DFT results

At the r2SCAN level, vanadium phosphide (I4₁md, No. 109) (in the unit cell of WP) (remark: without LO-TO splitting) shows a highest Γ-point phonon frequency of 363 1/cm. According to HSE06, Sc₂SeO (R3̄m, No. 166) (remark: without LO-TO splitting) has a highest Γ-point phonon frequency of 354 1/cm. At the PBEsol level, BaI2 (P-62m) (remark: without LO-TO splitting) shows a highest Γ-point phonon frequency of 111 1/cm. At the PET-OMat-S (machine-learned potential) level, YScAuAg (F4̄3m, No. 216) (remark: without LO-TO splitting) shows a highest Γ-point phonon frequency of 171 1/cm. According to SOGGA, PbSe2 (I4/mcm) (at 1.5 GPa) (remark: without LO-TO splitting) has a highest Γ-point phonon frequency of 266 1/cm. According to PBEsol, CuYTe₂ (R3m, No. 160) (in the unit cell of CuInTe₂) (remark: without LO-TO splitting) has a highest Γ-point phonon frequency of 233 1/cm. At the PBEsol level, Al₂Tl₂SSe₃ (P3m1, No. 156) (remark: without LO-TO splitting) shows a highest Γ-point phonon frequency of 383 1/cm. According to HSE12s, PdAgZn (I4mm, No. 107) (remark: doubtful: it relaxed to a cell whose proportions differ from the given one's by over 8%; without LO-TO splitting) has a highest Γ-point phonon frequency of 176 1/cm. At the PET-OMat-S (machine-learned potential) level, WAlC2 (P3m1) (remark: without LO-TO splitting) shows a highest Γ-point phonon frequency of 781 1/cm. According to PBEsol, In₆AlAs₆Sb (R3m, No. 160) (under an applied pressure of 2 GPa) (remark: without LO-TO splitting) has a highest Γ-point phonon frequency of 355 1/cm. At the PBEsol level, RbAgSe (P4/nmm, No. 129) (remark: without LO-TO splitting) shows a highest Γ-point phonon frequency of 138 1/cm. At the PBEsol level, Mn₂RuC₆As₆ (P3̄1m, No. 162) (remark: without LO-TO splitting) shows a highest Γ-point phonon frequency of 1074 1/cm. According to PBEsol, Fe₄Al₃ (I4/mmm, No. 139) (+4.5% [001] uniaxial strain, lateral dimensions fixed) (remark: without LO-TO splitting) has a highest Γ-point phonon frequency of 329 1/cm. According to SevenNet-0 (machine-learned potential), Zr2W3Al (R-3m) (remark: without LO-TO splitting) has a highest Γ-point phonon frequency of 382 1/cm. At the rVV10 level, hafnium trisulfide (P2₁/m, No. 11) (+1.8% shear, axes [100] and [010]) (remark: without LO-TO splitting) shows a highest Γ-point phonon frequency of 491 1/cm. As measured, unstrained HfS3 (monoclinic P2_1/m, P21/m) has a highest zone-centre phonon of 524 cm⁻¹ (single crystal, 300 K, Raman). At the r2SCAN+D3(BJ) level, copper metasilicate (Pmma, No. 51) (uniaxial strain ε = -3% along [010]) (remark: not the ground state; without LO-TO splitting) shows a highest Γ-point phonon frequency of 1095 1/cm. According to PBEsol, Zr₂TiC (P6̄m2, No. 187) (remark: without LO-TO splitting) has a highest Γ-point phonon frequency of 595 1/cm. At the PET-OMAD-S (machine-learned potential) level, BiTeSe (C2/m) (remark: without LO-TO splitting) shows a highest Γ-point phonon frequency of 176 1/cm. At the PET-MAD-S 1.6 (machine-learned potential) level, CdGaSbS (R3m, No. 160) (remark: without LO-TO splitting) shows a highest Γ-point phonon frequency of 292 1/cm. According to r2SCAN, TaNb2AsSb2 (Imm2) (remark: without LO-TO splitting) has a highest Γ-point phonon frequency of 246 1/cm. According to PBEsol, Ca₃S₂Te (P3̄m1, No. 164) (-0.75% biaxial strain parallel to (0001)) (remark: without LO-TO splitting) has a highest Γ-point phonon frequency of 294 1/cm. According to PET-OMat-S (machine-learned potential), In4N2PBi (P3m1) (remark: without LO-TO splitting) has a highest Γ-point phonon frequency of 537 1/cm. At the PET-MAD-S 1.6 (machine-learned potential) level, YTlSSe (P6̄m2, No. 187) (uniaxial strain ε = -1.2% along [0001]) (remark: without LO-TO splitting) shows a highest Γ-point phonon frequency of 276 1/cm. At the PBEsol level, MnAgZnIn (P4mm) (remark: doubtful: it relaxed to a cell whose proportions differ from the given one's by over 8%; without LO-TO splitting) shows a highest Γ-point phonon frequency of 216 1/cm. According to LDA+SOC, Sr2PtH4 (I4/mmm) (remark: without LO-TO splitting) has a highest Γ-point phonon frequency of 2004 1/cm. According to HSE06, La₂PdSi₃ (Pmm2, No. 25) (remark: without LO-TO splitting) has a highest Γ-point phonon frequency of 410 1/cm. At the SevenNet-l3i5 (machine-learned potential) level, CaCuF₆ (R3̄, No. 148) (-1.6% biaxial strain parallel to (0001)) (remark: without LO-TO splitting) shows a highest Γ-point phonon frequency of 484 1/cm. According to PET-OMat-S (machine-learned potential), c-zirconium(IV) nitride (-0.5% biaxial strain parallel to (110)) (remark: without LO-TO splitting) has a highest Γ-point phonon frequency of 638 1/cm. According to PBEsol, RbCd₄P₂As (R3̄m, No. 166) (remark: without LO-TO splitting) has a highest Γ-point phonon frequency of 270 1/cm. At the r2SCAN level, CdMgZnSSe₂ (Cc, No. 9) (uniaxial strain ε = +1.5% along [010]) (remark: without LO-TO splitting) shows a highest Γ-point phonon frequency of 334 1/cm. At the r2SCAN level, MgHfPtZn (F4̄3m, No. 216) (-1.5% biaxial strain parallel to (001)) (remark: without LO-TO splitting) shows a highest Γ-point phonon frequency of 280 1/cm. According to MACE-MPA-0 (machine-learned potential), YGe3 (Cmcm) (+0.8% biaxial strain in the (010) plane) (remark: without LO-TO splitting) has a highest Γ-point phonon frequency of 199 1/cm.